DFT results

compound	space group	theory	volume per atom [Å³/atom]	observed
ScZrNi2Pb2	#122	DFT-r2SCAN	20.0	-
Ir2Ga3	P-3m1	DFT-r2SCAN	15.7	-
Ba3Ag4S5	R-3m	r2SCAN+rVV10	25.1	-
BeNiF6	#148	r2SCAN+rVV10	9.0	-
stannite-type Cu2HgGeS4	-	DFT-r2SCAN	20.0	volume = 19.84 Å³/atom (diffraction)
BaPtGe	#198	r2SCAN+rVV10	25.7	volume = 25.59 Å³/atom (diffraction)
CrB-type ThRh	-	DFT-PBE	23.4	-
CuSbF6	#148	DFT-r2SCAN	14.9	-
Ni4Sb	I4/m	DFT-r2SCAN	12.1	-
CuV2O6	#2	r2SCAN+U	12.3	-
PrTiGe	P4/nmm	DFT-r2SCAN	23.1	volume = 22.24 Å³/atom (diffraction)
InSnF3	#148	optB86b-vdW	19.8	-
AlOCl	#59	DFT-r2SCAN	15.4	volume = 16.71 Å³/atom (diffraction)
K2SrBr3Cl	#58	DFT-r2SCAN	35.7	-
half-Heusler MgPtSb	F-43m	DFT-r2SCAN	20.8	-
KAg3SnS4	I222	DFT-r2SCAN	22.9	-